First-principles data

Compound & Symmetry & Case & Theory & Remark & Volume per atom [Å³/atom] & measured \\
\hline
WMo3S8 & Imm2 & -1.5% uniaxial strain along [100] & PET-OMat-S+D3(BJ) (machine-learned potential) & - & 17 & - \\
Ta3W2C5 & I4/mmm & - & DFT-r2SCAN & - & 11 & - \\
cubic perovskite SrNbO3 & Pm-3m & - & WC & - & 13 & SrNbO3 (Pnma): volume 13.07 Å³/atom (diffraction) \\
TlGaPAs & Pmm2 & +1% uniaxial strain along [001] & DFT (LDA) & - & 24 & - \\
La4CuAlO8 & C2/m & biaxially strained by +1.2% in the (010) plane & MACE-MPA-0 (machine-learned potential) & - & 14 & - \\
CsCl-type NiGa & - & - & DFT-r2SCAN & - & 12 & volume 12.02 Å³/atom (diffraction) \\
FeGa2Te4 & P-42m & +1% biaxial strain in the (001) plane & DFT-PBEsol & not the ground state & 29 & - \\
HfTi2N3 & P-3m1 & - & PET-MAD-S 1.6 (machine-learned potential) & - & 10 & - \\
P2Se5 & Fdd2 & - & DFT-PBEsol & - & 28 & P2Se5 (P21/c): volume 26.97 Å³/atom (295 K, diffraction) \\
defect chalcopyrite ZnGa2Se4 & I-4 & - & DFT-PBE & - & 25 & - \\
Rb2WO4 & C2/m & biaxially strained by +2.25% in the (001) plane & PET-MAD-S 1.6+D3(BJ) (machine-learned potential) & - & 21 & unstrained Rb2WO4 (C2/m): volume 20.38 Å³/atom (diffraction) \\
GaAlP2 & P-4m2 & +0.75% uniaxial strain along [001] & GFN1-xTB (tight binding) & - & 22 & - \\
Be2HfCo & Fm-3m & - & DFT-PBEsol & - & 11 & - \\
RbBi2 & Fd-3m & -1% biaxial strain in the (001) plane & DFT-PBE & - & 38 & - \\
PVTe4 & Cmmm & at 0.5 GPa & DFT-PBE & - & 28 & - \\
MgZn3O4 & P3m1 & - & DFT (LDA) & - & 11 & - \\
GaSn2 & P2 & - & PET-MAD-S 1.6 (machine-learned potential) & - & 25 & - \\
MgInGe & F-43m & - & DFT (LDA) & - & 23 & - \\
Sr2TiMnO6 & P4/mmm & -1.2% uniaxial strain along [110] & DFT-PBEsol & not the ground state & 11 & - \\
NiSnSe & P213 & - & DFT-PBE & - & 19 & - \\
NiCuAl2 & P4/mmm & +3% uniaxial strain parallel to [001] & DFT-PBE & - & 13 & - \\
CsGeI3 & R3m & biaxially strained by -0.5% in the (11-20) plane & MACE-MPA-0 (machine-learned potential) & - & 46 & unstrained CsGeI3 (R3m): volume 42.79 Å³/atom (293 K, diffraction) \\
AuInSbCl & R3m & at 1.5 GPa & DFT-r2SCAN & - & 26 & - \\
VNbSe4 & Pmma & - & DFT-PBE & - & 37 & - \\